First-principles data

r²SCAN, at 300 K with vibrations predicts that CaCu2Si (P63/mmc) has an equilibrium volume at 300 K (r2SCAN + phonons) of 18.02 Å^3/atom. Boltzmann equation in the hybrid HSE06 predicts that Ca2PbSi3O9 (P-1) has an off-diagonal share of the lattice thermal conductivity at 300 K in an HSE06 BTE calculation of 22.67 %, a lattice thermal conductivity anisotropy ratio κ_max/κ_min at 300 K (BTE, HSE06) of 1.50, a LTC in the most thermally resistive direction at 300 K from the phonon Boltzmann equation at the HSE06 level of 1.47 W/(m·K), a mode-averaged phonon linewidth normalized by frequency at 300 K with the HSE06 hybrid functional of 2.6 % and an average κ_L at 300 K (HSE06, BTE) of 1.72 W/(m·K). Boltzmann equation in r²SCAN+rVV10, with Y's mass set to 45 gives Sc3YS6 (R-3, No. 148) (temperature: 300, mass of: Y, mass: 45.0) a relative coherence contribution to the lattice thermal conductivity at 300 K (BTE, r2SCAN, one element's mass changed) of 14.19 %, a four-phonon scattering fraction for heat-carrying modes at 300 K from the Boltzmann transport equation with r2SCAN and an altered atomic mass for one element of 7.0 %, a phonon mean free path at 50% cumulative lattice thermal conductivity at 300 K (BTE, r2SCAN, one element's mass changed) of 59.8 nm, a κ_ph,a (300 K, r2SCAN BTE, modified mass for one atomic species) of 3.58 W/(m·K), a b-axis lattice thermal conductivity at 300 K (BTE, r2SCAN) with the atomic mass of one element changed of 3.58 W/(m·K) and a κ_L along c at 300 K (r2SCAN BTE, mass of one atomic species changed) of 3.78 W/(m·K). DFT (r2SCAN) predicts that Hf3GeC2 (P6_3/mmc, No. 194) has a shear modulus of 130 GPa and a Young's modulus E of 316 GPa. r²SCAN+rVV10 gives HfP2S6 (Fdd2) a mass density of 3.06 g/cm3, an energy above the convex hull of competing phases of -19 meV per atom and a cohesion energy of 4.36 eV atom⁻¹. r²SCAN+U+rVV10 gives V2In2O7 (Fd-3m, No. 227) an E_form of -2.17 eV atom⁻¹. DFT (r2SCAN) predicts that V2WO8 (Cm) has a bulk modulus of 95 GPa. r²SCAN's bands fitted to HSE06's (with spin-orbit coupling) gives CuCd2AlTe4 (I-42m) a HSE06+SOC band gap of the bands used of 1.79 eV. PBEsol, from the optical spectrum predicts that AlTi3 (P6_3/mmc, No. 194) (wavelength: 633, thickness: 10) has a plasma frequency ω_p of the free electrons of 2.11 eV. hybrid DFT (HSE06) predicts that ZrCuKS3 (Cmcm, No. 63) has a calculated E_gap of 1.48 eV. Experimentally, it has an optical gap of 1.4 eV (at an unstated temperature, by diffuse reflectance, on a powder). DFT (r2SCAN) predicts that the TiHf2O6 (31-1) surface (C2/c, No. 15) has an E_vac − E_VBM of 7.18 eV. DFT (r2SCAN) gives Y5S4Br (I4/m, No. 87) a magnetization M of 0.00 μB/atom. Boltzmann equation in PET-MAD, on a structure that the potential relaxed and DFT didn't predicts that CuCd2GaSe4 (I-42m) (temperature: 300, grain: 20) has an average lattice thermal conductivity at 300 K from the Boltzmann transport equation with a machine-learned potential of 3.87 W/(m·K), a lattice contribution to the thermal conductivity at 300 K, maximum over all directions (Boltzmann transport, machine-learnt potential) of 3.87 W/(m·K), a smallest eigenvalue of κ_lat (ML potential, phonon BTE, T = 300 K) of 3.86 W/(m·K), a max/min LTC anisotropy at 300 K (MLIP-BTE) of 1.00, a directionally averaged lattice thermal conductivity κ_L of the isotopically pure crystal at 300 K from the phonon BTE with an ML potential of 3.90 W/(m·K) and a mode-averaged relative phonon linewidth ⟨Γ/ω⟩ (MLFF + BTE, 300 K) of 3.28 %. the Bethe-Salpeter equation for an X-ray absorption spectrum (on r²SCAN's bands) gives Th3P2N2 (R-3m) a N K-edge XANES first-peak cross section (BSE) of 1.21 Mb. DFT (r2SCAN) gives AlFe2Er (P6_3/mmc, No. 194) a shear modulus of 51 GPa and a Young's modulus E of 130 GPa. r²SCAN+U predicts that spinel Rh2MnO4 has a maximum on-site magnetic moment of 4.04 μ_B, a μ_0M of 0.00 T and an energy of the lowest non-ferromagnetic order relative to the ferromagnetic state of -10 meV per magnetic atom. the Bethe-Salpeter equation for an X-ray absorption spectrum (on r²SCAN's bands) gives AgBiCr2O8 (I-4) (remark: at one of O's 2 sites) an O K-edge XANES first-peak cross section (BSE) of 2.24 Mb. DFT (r2SCAN) predicts that SnSi2O6 (C2/c, No. 15) has a shear modulus of 66 GPa and a Young's modulus E of 165 GPa. r²SCAN, of the electrons alone, at long wavelengths predicts that In2BaSb4 (Pnma, No. 62) has a n_max − n_min of 1.303 and a refr. index of 4.444. r²SCAN+rVV10 gives the In4S (310) surface (I4/m, No. 87) a γ_surf of 0.30 J/m2. DD-RSH-CAM predicts that Al3BN4 (Cm) has a calculated bandgap difference (lowest direct − fundamental, DD-RSH-CAM) of 0.00 eV. r²SCAN with independent particles and HSE06's gap predicts that gamma-Si3N4 (Fd-3m) has an Abbe value of 59.2, a polarization anisotropy of the absorption onset of 0.00 eV, an electronic contribution to the relative permittivity at the independent-particle level of 4.63, a theoretical maximum solar cell efficiency for a film 500 nm thick of 0.0 % and an optical absorption coefficient α at 589 nm of 0.00 per μm. Experimentally, Si3N4 (phase not stated) has an electronic permittivity of 4. DFT (r2SCAN) gives RuSc3Si3 (C2/m, No. 12) an E_form of -0.91 eV atom⁻¹. r²SCAN+U gives GaFeBi2O6 (R3, No. 146) a mass density of 8.58 g/cm3 and an energy above the convex hull of competing phases of 36 meV per atom.